PET-MAD-S 1.6+D3(BJ) (machine-learned potential) predicts that a two-dimensional structure of SnTiHf2S8 in Cm, No. 8 (number of layers: 1) has a cleavage energy Ecl of 0.35 J/m^2.
r²SCAN predicts that shandite-type Sn2Rh3S2 has an electronic density of states near the Fermi level (within about 0.4 eV) of 0.457 states/eV per atom.
Experimentally, Li2Se (Fm-3m) has a volume of 18.05 Å³/atom (diffraction). GGA-PBEsol predicts that antifluorite Li2Se has a V/N of 17.8 Å³ per atom.
optB88-vdW gives B-α SnCsI3 a formation energy per atom of -1.27 eV per atom.
MACE-MPA-0 (machine-learned potential) gives VMnB2 in Amm2 (remark: without LO-TO splitting) an ω_max(Γ) of 704 1/cm.
DFT-LDA predicts that a boron-for-silicon substitution (site 3 of 3) in Sn2Si5Ge7 in Cm, No. 8 (1 out of 10) (remark: doubtful: it includes the strain energy of another functional's geometry) has a ΔE_sub of 1.07 eV.
GGA-PBE gives a sheet of rucklidgeite (PbBi2Te4) in R-3m (2 layers) an electron affinity of 4.47 eV.
r²SCAN+D3(BJ) predicts that a two-dimensional structure of Au2SO4 in Fddd, No. 70 (number of layers: 1) has a calculated minimum direct band gap of 2.503 eV.
GGA-PBEsol predicts that GeSiN2O in Cm, No. 8 has an a-axis lattice constant of 10.20 Å, a length of lattice vector b of 2.983 Å, a c lattice constant of 4.781 Å, a density ρ of 3.722 g/cc, an average nearest-neighbor distance ⟨dNN⟩ of 1.704 Å and a β (conventional cell) of 117.4 degrees.
r²SCAN predicts that Al4As3Sb in Pmm2 has a V/N of 24.4 Å³ per atom.
r²SCAN predicts that an indium-for-aluminum substitution in Al4GaCuO8 in F-43m, No. 216 (1 out of 8) has an electronic density of states near the Fermi level (within about 0.4 eV) of 0.035 states/eV per atom.
HSE06@PBE predicts that a two-dimensional structure of Sb2STe2 in R3m, No. 160 (2-layer) (remark: doubtful) has an ionization potential (IP) of 4.31 eV.
GGA-PBEsol gives a two-dimensional structure of Ga3In3Se2STe3 (remark: doubtful: the cell and its end members may not have kept one structure) a mixing enthalpy ΔH_mix with respect to InGaSeTe and InGaSTe in the same 2D structure of -1.801 meV atom⁻¹.
vdW-DF predicts that Pt2Rh in P-3m1, No. 164 (+1.5% biaxial strain in the (0001) plane ({111} of the parent cubic lattice)) (remark: doubtful: the average over energy may be far from the value at the Fermi level itself, and can even change the other way) has an electronic density of states near the Fermi level (within about 0.4 eV) of 1.662 states/eV per atom.
SevenNet-l3i5 (machine-learned potential) gives the (100) surface of Ge4Si in C2/m (17.1 Å film, hydrogen-capped) (remark: doubtful: the cell's symmetry or starting geometry may have kept it from a lower structure) a γ (relative to bulk and molecular H2) of 0.511 J/m^2.
r²SCAN gives ThSi in Pnma, No. 62 an electronic density of states near the Fermi level (within about 0.4 eV) of 0.658 states/eV per atom.